DFT results

Crystal  Space group  System  Theory  Result  lab value
HInO2  R3m  -  DSH  calculated lowest direct band-gap energy E_dir 5.325 eV  HInO2 (Pmn21): optical gap 3.7 eV (at an unstated temperature, by diffuse reflectance, on a powder)
MgCd3SeTe3  P3m1  +1.5% uniaxial strain along [11-20]  HSE06  calculated lowest direct band-gap energy E_dir 1.369 eV; E_strained − E_unstrained 0.918 meV per atom; uniaxial normal stress (compression negative) 0.587 GPa  -
B2NP  Pmn2_1  +1.8% shear strain between [100] and [010]  evGW0@r2SCAN  calculated lowest direct band-gap energy E_dir 1.754 eV  -
GaAlPBi  Pmm2  on the lattice of GaAlPSb  HSE06  calculated lowest direct band-gap energy E_dir 0.543 eV  -
KPtO6I  P312  -  r2SCAN0  calculated lowest direct band-gap energy E_dir 4.924 eV  -
Rb2PdOSe  Imm2  -  TASK  calculated lowest direct band-gap energy E_dir 1.846 eV  -
Sr4HfPbO8  P2/m  -  HISS+SOC  calculated lowest direct band-gap energy E_dir 4.347 eV  -
Be3ZnSeTe3  R3m  -  HSEsol  calculated lowest direct band-gap energy E_dir 2.387 eV  -
Mg2HgZn5S8  P3m1  -  HSE06  calculated lowest direct band-gap energy E_dir 2.167 eV  -
BaSr2CaTe4  P2/m  -  HISS  calculated lowest direct band-gap energy E_dir 2.646 eV  -
Cu3AgCl4  I-42m  -1.6% biaxial strain in the (001) plane  GW (G0W0 from HSE06)  calculated lowest direct band-gap energy E_dir 2.425 eV  -
BaSr2CaS4  P2/m  -  LDA  calculated lowest direct band-gap energy E_dir 2.112 eV  -